First-principles data

Crystal; Space group; System; Method; Result; experimental value
ordered ZnSe₀.₅S₀.₂₅Te₀.₂₅; Pm, #6; +1.5% biaxial strain parallel to (010), zero out-of-plane strain; HSE06@PBE; calculated smallest direct gap 1.535 eV; -
ordered MoSe₁.₅Te₀.₅; P3m1, #156; (0001) plane strained biaxially by +2.4%; GLLB-SC; calculated smallest direct gap 0.976 eV; MoSe1.5Te0.5 (alloy, P63/mmc): optical gap 1.42 eV (1 layer, photoluminescence peak)
ordered Hf₀.₇₅Zr₀.₂₅O₂; Pmm2, #25; -; HSE06@PBE; calculated smallest direct gap 6.497 eV; -
YInGeSiO₇; P1, #1; -; HSE06@PBE; calculated smallest direct gap 4.829 eV; -
In₃GaAl₂N₆; Cm, #8; (100) plane strained biaxially by +2%; HSE06@PBE; calculated smallest direct gap 1.727 eV; -
tetragonal perovskite PbTiO₃; -; (001) plane strained biaxially by +1%; PBE0; calculated smallest direct gap 4.038 eV; -
perovskite SrTaNO₂; -; -; HSE06+D3(BJ); calculated smallest direct gap 2.101 eV; band gap 2.1 eV (tetragonal perovskite, powder, diffuse reflectance)
SiSe₂; Ibam, #72; (100) plane strained biaxially by +1.5%; r2SCAN+D3(BJ); calculated smallest direct gap 2.327 eV; -
ZrTiS4; P4/nbm; started as Pban; PBE0; "calculated smallest direct gap 1.889 eV; energy per atom referenced to the P4/nbm structure 0.000 meV per atom"; -
Sn₂HfGeAs₄; Cm, #8; -; HSE06@PBE; calculated smallest direct gap 1.227 eV; -
ordered Mg₀.₅Zn₀.₅I₂; P2/m, #10; -; HSE06@PBE; calculated smallest direct gap 3.260 eV; -
Rb₂PbCdCl₆; P4/mmm, #123; external pressure of 1.5 GPa; HSE06@PBE; calculated smallest direct gap 2.790 eV; -
NaH; Fm3̄m, #225; -; hybrid DFT (HSE06); calculated smallest direct gap 5.778 eV; -
rock salt AgCl; -; -; DFT (LDA); calculated smallest direct gap 2.988 eV; smallest direct gap 5.1 eV (roughly, at an unstated temperature, from the absorption edge)
tetragonal HfO₂; -; uniaxial ε_[100] = +1.6%, ε⊥ = 0; GW (G0W0 from PBE); calculated smallest direct gap 6.161 eV; unstrained HfO2 (phase not stated): smallest direct gap 5.9 eV
ordered BaZr₀.₅Ti₀.₅O₃; Amm2, #38; -; GLLB-SC; calculated smallest direct gap 5.246 eV; -